formula, space group, case, method, remark, result, experimental value
hexagonal Co₃N, -, "-2.25% biaxial strain in the (11-20) plane, other dimensions held", PET-OMat-S (machine-learned potential), without LO-TO splitting, top zone-centre optical mode 596 1/cm, -
AgMgSb, P6₃mc, -, PET-OMAD-S (machine-learned potential), -, elastic tensor component C44 13.19 GPa; VRH Poisson's ratio 0.447; longitudinal acoustic velocity (polycrystalline average) 3.427 km/s; transverse elastic wave velocity in the polycrystal 1.062 km/s; Debye temperature from elastic constants 128.2 K, "AgMgSb (I-4c2): longitudinal speed of sound 3.36 km/s, transverse speed of sound 1.715 km/s"
dolomite C₂CaMgO₆, -, +0.5% uniaxial strain along [0001], GGA-PBEsol, -, volume per atom 10.7 A^3/atom, unstrained C2CaMgO6 (R-3): volume 10.72 Å³/atom (diffraction)
NbMo, Fd-3m, -, HSE03, without LO-TO splitting, top zone-centre optical mode 264 1/cm, -